At the r2SCAN level, AsNa3Se4 (space group P-42_1c) (+2.25% biaxial strain in the (001) plane) shows a calculated lowest direct bandgap of 0.791 eV. At the r2SCAN level, C6Si5Sn (space group R3) (-0.75% uniaxial strain along [1-100]) shows a calculated lowest direct bandgap of 2.962 eV. According to GLLB-SC, the copper indium aluminum oxide Cu2InAlO4 (space group C2/m) (+1.6% uniaxial strain along [010]) has a calculated lowest direct bandgap of 2.636 eV. At the GW (G0W0@PBE) level, CsGeI3 (space group R3m) shows a calculated lowest direct bandgap of 1.558 eV. When it is measured, the band gap is 1.74 eV (300 K, band-edge photoluminescence peak). According to HSE06, the sodium silver bismuth sulfide Na2AgBi3S6 (space group C2/m) (+1% biaxial strain in the (001) plane) (remark: doubtful: the step to a band edge, which was taken from another method's bands, may not hold here) has a calculated lowest direct bandgap of 2.086 eV. According to PBE, BaOPbS (space group R3m) has a calculated lowest direct bandgap of 1.922 eV. According to HSE06@PBE, S2SeZn3 (space group I-4m2) (-1.5% biaxial strain in the (001) plane, other dimensions held) has a calculated lowest direct bandgap of 2.973 eV. According to GW (G0W0@PBE), the indium aluminum arsenide InAl2As3 (space group P3m1) (on the lattice of GaAl2As3) has a calculated lowest direct bandgap of 2.103 eV. According to PBE, Sc3InN4 (space group P4/mmm) has a calculated lowest direct bandgap of 0.366 eV. According to HSE06, ordered Sn0.25Si0.75O2 (space group Immm) (-3% biaxial strain in the (010) plane) has a calculated lowest direct bandgap of 6.293 eV. According to PW91, B1 SeSr has a calculated lowest direct bandgap of 2.804 eV. Measurements on SeSr (Fm-3m) find a smallest direct gap of 4.47 eV (NaCl structure, 2 K, at X). According to HSE06@PBE, the calcium lead fluoride Ca3PbF8 (space group Cmmm) (+1.5% biaxial strain in the (001) plane) has a calculated lowest direct bandgap of 6.367 eV. According to PBEsol0, the magnesium antimonide Mg3Sb2 (space group P-3m1) (+1.6% uniaxial strain along [0001], other dimensions held) has a calculated lowest direct bandgap of 2.361 eV. At the optB88-vdW level, AsGa3P2 (space group P3m1) shows a calculated lowest direct bandgap of 1.213 eV. At the PBEsol level, CSi5N8 (space group I-4) shows a calculated lowest direct bandgap of 2.456 eV. At the HSEsol level, AlN (space group P63/mmc) (+1.5% uniaxial strain along [11-20], other dimensions held) shows a calculated lowest direct bandgap of 6.370 eV. As measured, AlN (F-43m) has a smallest direct gap of 5.93 eV (film, spectroscopic ellipsometry). At the HSE06 level, the silver aluminum sulfide AgAl5S8 (space group F-43m) (at 12 GPa) shows a calculated lowest direct bandgap of 2.614 eV. At the HSE06@PBE level, the hafnium tin selenide HfSn3Se8 (space group P-3m1) (-3.6% biaxial strain in the (0001) plane, other dimensions held) (remark: doubtful: the step to a band edge, which was taken from another method's bands, may not hold here) shows a calculated lowest direct bandgap of 0.645 eV. According to PBE, the bismuth scandium oxide BiScO3 (space group Pmm2) has a calculated lowest direct bandgap of 1.384 eV. According to LDA, InGa2AlAs4 (space group Cm) has a calculated lowest direct bandgap of 0.379 eV. At the r2SCAN level, the calcium zinc oxide Ca2ZnO3 (space group Immm) (+3.6% biaxial strain in the (001) plane) shows a calculated lowest direct bandgap of 2.857 eV. At the GW (G0W0@LDA) level, KI (space group Fm-3m) (-0.5% uniaxial strain along [110]) shows a calculated lowest direct bandgap of 6.042 eV. Experiment gives unstrained KI (rocksalt, Fm-3m) a band gap of 6.0 eV. According to HSE06@PBE, BaLaNaO6Te (space group F-43m) has a calculated lowest direct bandgap of 5.461 eV. At the rev-vdW-DF2 level, BN (space group Fmm2) (-1.2% biaxial strain in the (010) plane) shows a calculated lowest direct bandgap of 4.587 eV. When BN (hexagonal (h-BN), P63/mmc) is measured, the smallest direct gap is 6.4 eV (film, 300 K, photocurrent spectroscopy). According to PBE0+D3(BJ)-ATM, LuNaSSe (space group I4_1md) (+1.5% uniaxial strain along [110], other dimensions held) has a calculated lowest direct bandgap of 3.604 eV. At the revPBE level, the scandium gallium oxide ScGaO3 (space group R3c) shows a calculated lowest direct bandgap of 3.452 eV. According to rSCAN, As2In3P (space group P3m1) (remark: doubtful: the gap is so narrow that the bands may be crossed or inverted) has a calculated lowest direct bandgap of 0.075 eV. In experiments on As2In3P (alloy, F-43m), the band gap is 0.7 eV (0 K, transmission edge and photoluminescence). According to HSE06, CdHgSSe (space group R3m) (-1.5% biaxial strain in the (0001) plane) has a calculated lowest direct bandgap of 0.793 eV. At the PBE0@PBE level, orthorhombic GeN2Zn (space group Pna2_1) shows a calculated lowest direct bandgap of 3.951 eV. Experiment gives it a band gap of 3.2 eV. At the revPBE level, the lithium calcium gallium arsenide LiCa4GaAs4 (space group Cm) (+2.4% uniaxial strain along [001], other dimensions held) shows a calculated lowest direct bandgap of 0.308 eV. At the HSE06@PBE level, ordered In0.5Ga0.5P (space group P3m1) (-3% uniaxial strain along [1-100]) shows a calculated lowest direct bandgap of 1.209 eV. When unstrained In0.5Ga0.5P (alloy, F-43m) is measured, the band gap is 1.9 eV (298 K, direct, random alloy (disordered Ga/In)). According to r2SCAN, 3C-CSi (space group F-43m) (+1% uniaxial strain along [001]) has a calculated lowest direct bandgap of 5.041 eV. In experiments on unstrained CSi (cubic, F-43m), the smallest direct gap is 6.0 eV (300 K).